Calculated properties

Calculations on orthorhombic ZrNiGe2 (Pmn2_1) with DFT-LDA yield an average DOS within approximately ±0.2 eV of the Fermi level of 0.410 states/eV per atom.

With r²SCAN+D3(BJ), we obtain for the (11-20) surface plane of rhombohedral CdIn4As4S (R3m) (film 8.7 angstroms in thickness) a conduction band minimum below the vacuum level of 4.1 eV.

Calculations on tetragonal ordered Cd0.8Hg0.2S (I-4m2) with Stillinger-Weber (force field) yield a lowest Γ-point phonon frequency excluding acoustic modes (imaginary reported as negative) of 58.13 cm-1.

With r2SCAN meta-GGA, we obtain for trigonal AgCuAl3 (P3m1) an average DOS within approximately ±0.4 eV of the Fermi level of 0.259 states/eV per atom.

Calculations on the (1 1 0) surface plane of zinc-blende InSb (film 7.0 angstroms in thickness) with DFT (PBE) yield a mean nearest-neighbor separation of 2.867 angstrom, a film thickness measured between the outermost atomic centers of 5.229 angstrom and a separation of the closest pair of atoms of 2.855 angstrom.

With DFT (PBEsol), we obtain for Al-site Cd in A15 V3Al (site fraction 1/8) a ΔE_sub of 1.5 eV.

Calculations on monoclinic ordered W0.5Mo0.5Si2 (P2_1/m) with r2SCAN meta-GGA yield an average DOS within approximately ±0.4 eV of the Fermi level of 0.092 states/eV per atom.

Calculations on monoclinic ordered Sc0.5In2.5YN4 (Pm) with mBJ yield a conduction-band effective mass of 0.20 m_e.

Calculations on monoclinic Pb2Be2MgS5 (C2/m) with DFT (PBEsol) (remark: doubtful: it includes the strain energy of another functional's geometry) yield an E_form of -0.7 eV per atom.

Calculations on the (001) surface of SiGe (C2/m) (20.1 Å film, hydrogen-capped) with DFT (PBEsol) yield a conduction band minimum below the vacuum level of 3.9 eV.

Calculations on S-site Br (site 3 of 3) in trigonal ordered In0.5Ga0.5S0.75Se0.25 (P3m1) (site fraction 1/12) with DFT-LDA yield a calculated maximum gap around the Fermi energy of 0.449 eV and a calculated gap between the highest occupied and lowest unoccupied levels of 0.000 eV.

With r²SCAN+rVV10, we obtain for an isolated sheet of graphite (C) (P6_3/mmc) (thickness of 4 layers) a cleavage energy of 0.4 J/m2.

With SCAN, we obtain for the (0 1 0) surface plane of orthorhombic ordered Sn0.5Ge0.25Si0.25O2 (Cmm2) (film 9.6 angstroms in thickness) a conduction band minimum below the vacuum level of 6.4 eV.

Calculations on the neutral O self-interstitial in rhombohedral CsIO3 (R3m) (calculated in a cell of 35 atoms) with DFT (PBE) yield a calculated maximum gap around the Fermi energy of 1.932 eV and a calculated gap between the highest occupied and lowest unoccupied levels of 1.932 eV. Experiment gives undoped CsIO3 (R3m) a band gap of 4.2 eV (powder).

Calculations on a sheet of GeO (P4/nmm) (2 layers) with rev-vdW-DF2 yield a directionally averaged hole effective mass (harmonic mean) of 1.687 m_e.

With r2SCAN meta-GGA, we obtain for tetragonal LaSiGeNbO8 (I-4m2) a Debye temperature derived from elastic moduli of 541.4 K.